Simulation summary

[r2SCAN+SOC] IrPdZr6 (I4/mmm, tetragonal): volume per atom = 21 Å³/atom
[LDA] Au2TiZn (P4/mmm, tetragonal): average DOS within approximately ±0.2 eV of the Fermi level = 0.794 states/eV per atom, mean Fermi velocity ⟨v_F⟩ = 4.794 10⁵ m/s
[PBEsol] Al4CoSc3 (Im-3m, cubic) (remark: doubtful: the cell and its end members may not have kept one structure): mixing energy relative to ScAl and CoAl in the Pm-3m structure = 252.0 meV per atom
[GW (G0W0 from HSE06)] ordered Al0.5Ga0.5N (P-4m2, tetragonal), SL with (m, n) = (3, 3): computed bandgap = 4.6 eV
[HSE06] ZnHgS2 (P3m1), on the lattice of ZnHgSe2: computed lowest direct bandgap = 0.952 eV
[r²SCAN] InNOZn (Pmc21, orthorhombic): enthalpy of formation = -0.8 eV/atom
[vdW-DF3-opt1] Ir2Ru (P-3m1, trigonal): average DOS within approximately ±0.2 eV of the Fermi level = 0.915 states/eV per atom, mean Fermi velocity ⟨v_F⟩ = 6.421 10⁵ m/s
[PBEsol] Al5PtRu4 (P4/mmm, tetragonal): average DOS within approximately ±0.2 eV of the Fermi level = 0.617 states/eV per atom, Voigt–Reuss–Hill shear modulus = 103.0 GPa, E_Hill = 266.9 GPa, single-crystal elastic constant C11 = 311.9 GPa, single-crystal elastic constant C12 = 180.3 GPa, single-crystal elastic constant C13 = 155.6 GPa
[LDA] MoRe2S5Te (P3m1, trigonal): net magnetization = 0.0 μ_B/atom
[GW (G0W0 from HSE06)] Ba3Cu2O5S2Sc2 (I4/mmm, tetragonal), -0.75% strain applied along the [001] axis: computed bandgap = 3.3 eV; vs expt.: unstrained Ba3Cu2O5S2Sc2 (I4/mmm): band gap = 3.24 eV (powder, diffuse reflectance)
[r2SCAN0] AsCl3FRb (P1, triclinic), (001) biaxial strain, ε = -3%: computed bandgap = 5.6 eV
[DSH] CaO3Zn2 (Immm, orthorhombic): computed bandgap = 3.9 eV